{"compound": "AlGa2O6Sc", "space_group": "R3, rhombohedral", "method": "LDA", "formation enthalpy [eV per atom]": -2.86}
{"compound": "rock salt PbSe", "system": "started as Pnma", "method": "revPBE", "remark": "doubtful: it includes the strain energy of another functional's geometry", "formation enthalpy [eV per atom]": -0.52, "measured": "formation enthalpy -99.5 kJ/mol, or -0.516 eV/atom (298.15 K, recalculated from 473-573 K data, electrochemical cell)"}
{"compound": "La5O9Y", "space_group": "R3, rhombohedral", "method": "SevenNet-0 (machine-learned potential)", "formation enthalpy [eV per atom]": -3.47}
{"compound": "NaSc2NbO6", "space_group": "P4mm", "method": "PBE", "formation enthalpy [eV per atom]": -2.80}
{"compound": "MoReS4", "space_group": "R3m, rhombohedral", "method": "vdW-DF-cx", "formation enthalpy [eV per atom]": -0.81}
{"compound": "Al2AsP", "space_group": "C2, monoclinic", "method": "PBE+rVV10L", "remark": "doubtful: it includes the strain energy of another functional's geometry", "formation enthalpy [eV per atom]": -0.52}
{"compound": "Si4TaW", "space_group": "Cmme, orthorhombic", "method": "PBEsol", "formation enthalpy [eV per atom]": -0.48}
{"compound": "LiNa2S3", "space_group": "Amm2, orthorhombic", "method": "SCAN", "remark": "doubtful: it includes the strain energy of another functional's geometry", "formation enthalpy [eV per atom]": -1.01}
{"compound": "BMnNb", "space_group": "P-62m, hexagonal", "method": "PET-OMat-S (machine-learned potential)", "formation enthalpy [eV per atom]": -0.57}
{"compound": "InLiO", "space_group": "P4/mmm", "method": "PBEsol", "formation enthalpy [eV per atom]": -1.18}
{"compound": "AlO4Ta", "space_group": "Cmmm, orthorhombic", "method": "WC", "remark": "doubtful: it includes the strain energy of another functional's geometry", "formation enthalpy [eV per atom]": -2.93}
{"compound": "LiRbS2", "space_group": "P3m1, trigonal", "method": "SevenNet-0+D3(BJ) (machine-learned potential)", "formation enthalpy [eV per atom]": -0.91}
{"compound": "PdPtS2", "space_group": "Pmmm, orthorhombic", "system": "Pmmm order with 33% unlike pairs", "method": "PBEsol", "remark": "doubtful: it includes the strain energy of another functional's geometry", "formation enthalpy [eV per atom]": -0.42}
{"compound": "Pb3CGe2", "space_group": "I-4m2", "method": "PBEsol", "formation enthalpy [eV per atom]": 0.78}
{"compound": "AlGaIn3N5", "space_group": "R3m, rhombohedral", "method": "PET-OMat-S (machine-learned potential)", "formation enthalpy [eV per atom]": -0.28}
{"compound": "orthorhombic tridymite (O2Si)", "space_group": "C2221, orthorhombic", "method": "vdW-DF-cx", "remark": "doubtful: it includes the strain energy of another functional's geometry", "formation enthalpy [eV per atom]": -2.64, "measured": "O2Si (α): formation enthalpy -3.146 eV/atom (single crystal, 298.15 K, calorimetry)"}
{"compound": "MgTe2Zn", "space_group": "Cm, monoclinic", "system": "Cm order with 54% unlike pairs", "method": "PET-OMat-S (machine-learned potential)", "formation enthalpy [eV per atom]": -0.66}
{"compound": "YH2Cl", "space_group": "P6/mmm", "method": "PBE", "formation enthalpy [eV per atom]": -1.09}
{"compound": "Cd3P2", "space_group": "P-3m1", "method": "PBEsol", "formation enthalpy [eV per atom]": 0.04, "measured": "Cd3P2 (P42/nmc): formation enthalpy -120 kJ/mol (298 K, thermochemical tables)"}
{"compound": "AuLiO6Ta2", "space_group": "R3, rhombohedral", "method": "PBEsol", "remark": "doubtful: it includes the strain energy of another functional's geometry", "formation enthalpy [eV per atom]": -2.22}
{"compound": "cubic CTi", "method": "PBEsol", "formation enthalpy [eV per atom]": -0.91, "measured": "formation enthalpy -185 kJ/mol, or -0.959 eV/atom (NaCl type, 298 K)"}
{"compound": "damiaoite (In2Pt)", "method": "MS2", "formation enthalpy [eV per atom]": -0.51}
{"compound": "BO3PPb3", "space_group": "P63/mmc, hexagonal", "method": "PBEsol", "formation enthalpy [eV per atom]": -1.12}
{"compound": "wurtzite CSi", "system": "started as wurtzite", "method": "PET-MAD-S 1.6 (machine-learned potential)", "formation enthalpy [eV per atom]": -0.33, "measured": "CSi (cubic, beta, F-43m): formation enthalpy -65.3 kJ/mol, or -0.338 eV/atom (298.15 K)"}